Computed values

Task: estimate the GGA-PBEsol result for Co1 Mo1 Pt1 in Cmmm.
Answer: mean atomic volume 13.4 A^3/atom

Q: What does HISS give for S1 Te1 V1 in P2/m (↑↓↑↓ spin stacking of (010) planes)?
A: The theoretical electronic band gap is 0.00 eV.

Task: estimate the PET-OMat-S (machine-learned potential) result for Ge1 Pb1 Si3 in Imm2.
Answer: E_form 0.24 eV/atom

Q: What does SevenNet-l3i5 (machine-learned potential) give for chalcopyrite AISe in I-42d (under uniaxial strain of +2.4% in the [001] direction)?
A: The mean atomic volume is 29.2 A^3/atom.
In the lab, unstrained AgInSe2 (I-42d) shows a volume of 27.27 Å³/atom (diffraction).

Task: estimate the r²SCAN result for Al12 Cu1 Ni1 in R-3.
Answer: electronic density of states near the Fermi level (within about 0.4 eV) 0.377 states/eV per atom

Task: estimate the r2SCAN+rVV10 result for S3 Se1 Sn4 in Pmm2 (in the Pb4S3Se lattice).
Answer: theoretical electronic band gap 0.91 eV
Measurements on SnS0.75Se0.25 (alloy, orthorhombic, Pnma) find a smallest direct gap of 1.2 eV (film, UV-Vis transmission).

Task: estimate the GGA-PBEsol result for Co1 Pb1 S2 in P4/nmm.
Answer: electronic density of states near the Fermi level (within about 0.2 eV) 0.614 states/eV per atom, spin polarisation of the electronic states near the Fermi level -1.82 % and largest on-site spin moment 0.136 μB

Task: estimate the HSE result for Cd1 F6 Hf1 in P4/mmm (ordering with P4/mmm symmetry, 67% of pairs unlike).
Answer: median ħω of optical transitions 14.36 eV

Task: estimate the r²SCAN result for Ba2 F6 Zn1 in I4/mmm.
Answer: mean atomic volume 15.1 A^3/atom

Task: estimate the LDA result for rock-salt cadmium monoxide (+2% (001) biaxial strain).
Answer: mean atomic volume 13.0 A^3/atom
In experiments on unstrained CdO (Fm-3m), the volume is 12.94 Å³/atom (diffraction).

Q: What does r2SCAN+D3(BJ) give for S7 Te1 W3 Zr1 in P3m1 (P = 4 GPa)?
A: The volume change is -6.534 %.

Task: estimate the HSE result for chalcostibite copper antimony disulphide (under uniaxial strain of -2.4% in the [010] direction).
Answer: mean atomic volume 20.7 A^3/atom
Measurements on unstrained CuSbS2 (Pnma) find a volume of 20.70 Å³/atom (diffraction).

Task: estimate the LDA result for Cu1 I4 In1 in C2/m.
Answer: mean atomic volume 30.9 A^3/atom

Q: What does PET-MAD-S 1.6 (machine-learned potential) give for B1 In1 P1 Sb1 in P-4m2?
A: The wavenumber of the lowest-lying optical phonon at the Brillouin zone centre (negative if imaginary) is 17.79 cm-1.

Q: What does r²SCAN give for gamma-TiCu in P4/nmm (+2.25% [001]/[100] shear strain)?
A: The electronic density of states near the Fermi level (within about 0.2 eV) is 0.580 states/eV per atom, the Fermi velocity averaged over the Fermi surface is 3.850 10⁵ m/s, the ΔE vs. the undeformed cell is 1.928 meV/atom and the shearing stress is 1.966 GPa.

Q: What does r2SCAN+rVV10 give for vanadium(IV) telluride in P6_3mc?
A: The mean atomic volume is 26.4 A^3/atom.
In experiments on VTe2 (C2/m), the volume is 24.47 Å³/atom (diffraction).

Q: What does MACE-MPA-0 (machine-learned potential) give for Ag5 Zn3 in Cmmm?
A: The shear modulus (VRH average) is 20.42 GPa, the VRH Young's modulus is 56.36 GPa, the ν (Hill average) is 0.380, the longitudinal sound velocity v_l (polycrystalline) is 3.395 km/s, the polycrystalline shear wave velocity is 1.494 km/s and the Debye temperature (elastic) is 196.5 K.

Task: estimate the PBEsol+SOC result for Pt1 Se2 Te2 V1 in P3m1.
Answer: net magnetization 0.23 Bohr magnetons per atom

Q: What does r²SCAN give for Ag1 Ti2 in I4/mmm (under uniaxial strain of -0.75% in the [001] direction)?
A: The electronic density of states near the Fermi level (within about 0.2 eV) is 0.557 states/eV per atom, the Fermi velocity averaged over the Fermi surface is 3.815 10⁵ m/s, the ΔE vs. the undeformed cell is 0.013 meV/atom and the applied uniaxial stress (σ > 0 for tension) is -0.399 GPa.

Task: estimate the r²SCAN result for Cu2ZnSiS4 in Pmn21 (-0.75% uniaxial strain along [001]).
Answer: median ħω of optical transitions 6.170 eV, ΔE vs. the undeformed cell 0.499 meV/atom and applied uniaxial stress (σ > 0 for tension) -1.109 GPa

Task: estimate the GLLB-SC result for Cd5 S1 Se5 Zn1 in P3m1 (-2% (0001) biaxial strain).
Answer: effective mass of electrons 0.11 m₀

Q: What does r²SCAN give for SnPt3Te8 in P-3m1?
A: The electronic density of states near the Fermi level (within about 0.4 eV) is 0.290 states/eV per atom.

Task: estimate the BEEF-vdW result for C8 Co1 Fe1 Sr6 in P-1 (remark: doubtful: it includes the strain energy of another functional's geometry).
Answer: E_form -0.07 eV/atom

Q: What does GGA-PBEsol give for Fe2 In1 Ti1 in P4/mmm (remark: without LO-TO splitting)?
A: The highest-frequency Γ mode without LO–TO splitting is 289 cm-1.